Simulation summary

Q: What does r2SCAN give for In5Se5Br (Pmn2_1)?
A: The atomic volume is 27.6 Å3/atom.
In experiments on it, the volume is 26.48 Å³/atom (diffraction).